First-principles data

According to EAM (force field), TiNi₅Cu₁₀ [Cmmm] (remark: without LO-TO splitting) has an ω_max(Γ) of 343 cm⁻¹.

At the DFT-PBEsol level, CoPdSn₆ [R-3] shows an average volume per atom of 23 Å3/atom.

At the PBEsol+DMFT level, Mn₃Co₄Al [Cmmm] (+0.75% equibiaxial strain in (001)) shows a calculated band-gap energy of 0.0 eV.

According to DFT-r2SCAN, PtV₂Ge₄ [R-3m] has an electronic DOS in a window of about ±0.2 eV centered on the Fermi energy of 0.584 states/eV per atom, a spin polarisation near the Fermi level of 25.66 % and a largest on-site spin moment of 1.704 Bohr magnetons.

According to DFT-r2SCAN, V₂Mn₄GeSi [I4mm] (remark: doubtful) has a formation enthalpy of -0.2 eV atom⁻¹.

According to DFT-r2SCAN, Cr₄CoNiB₄ [Pmmm] has an electronic DOS in a window of about ±0.2 eV centered on the Fermi energy of 0.642 states/eV per atom.

At the DFT-r2SCAN level, Co3Ir2Si5 [C2/m] shows an average Ir-site bond length (12 nearest neighbors) of 2.601 Å.

According to DFT-PBEsol, Ir₆LiAl₅ [Cmmm] ([001] axis strained by +1.5%, remaining dimensions unchanged) has an electronic DOS in a window of about ±0.4 eV centered on the Fermi energy of 0.208 states/eV per atom and an applied uniaxial stress (σ > 0 for tension) of 5.736 GPa.

At the DFT-r2SCAN level, BaIn2SnO6 [R-3] shows a B0 of 92 GPa.

At the DFT-PBEsol level, Hf₂TiSiO₈ [Cmm2] shows a harmonic mean of the directional hole effective masses of 2.265 m0.

According to GAM, ZrRuSi [P4/nmm] (remark: doubtful: it relaxed to a cell whose proportions differ from the given one's by over 8%) has an average volume per atom of 16 Å3/atom. As measured, ZrRuSi (P-62m) has a volume of 15.78 Å³/atom (diffraction).

At the DFT-r2SCAN level, VPd₄Au₃ [Fmmm] (-3% equibiaxial strain in (001)) shows a total magnetic moment per atom of 0.0 μ_B/atom.

At the MACE-MPA-0 (machine-learned potential) level, manganese tetraboride [Pnnm] (+0.75% uniaxial deformation along [001]) shows an average volume per atom of 7 Å3/atom. In the lab, unstrained MnB4 (C2/m) shows a volume of 7.33 Å³/atom (diffraction).

According to DFT-HSE06, YCuS₂ [C2/m] has an average volume per atom of 21 Å3/atom. In the lab, YCuS2 (Pnma) shows a volume of 21.06 Å³/atom (diffraction).

At the DFT-PBEsol level, MgCd₃SeTe₃ [Cm] (remark: doubtful) shows an orientationally averaged electronic relative permittivity εr,∞ of 7.624 and a static refractive index n(0) averaged over directions of 2.761.

At the DFT-r2SCAN level, quaternary Heusler MnRhCoSn shows a B0 of 165 GPa.

At the vdW-DF2 level, CsRb₂ReO₄ [P-42₁m] shows a formation enthalpy of -2.0 eV atom⁻¹.

According to DFT-HSE06, SrRu2Ga5 [Immm] has a calculated band-gap energy of 0.0 eV.

According to PET-OMat-S (machine-learned potential), Ca₈Co [Fm-3m] has an average volume per atom of 38 Å3/atom.

According to mTASK, C₂₄H₂₀ClNO₂Te₂ [P-1] (remark: doubtful) has a harmonic mean of the directional hole effective masses of 4.866 m0.

According to DFT-PBEsol, Na₂LiNiH₆ [Fm-3m] (pressure: 3 GPa) has an electronic DOS in a window of about ±0.2 eV centered on the Fermi energy of 0.254 states/eV per atom.

According to DFT-PBEsol, SrPdZnAsSb [P4/nmm] has a formation enthalpy of -0.6 eV atom⁻¹.

According to revTPSS, PdCu2Al3 [P4/mmm] (+0.8% biaxial strain in the (001) plane) has an electronic DOS in a window of about ±0.2 eV centered on the Fermi energy of 0.249 states/eV per atom.

According to DFT (LDA), Rb₂MnI₄ [I4/mmm] (remark: not the ground state) has a total magnetic moment per atom of 0.7 μ_B/atom.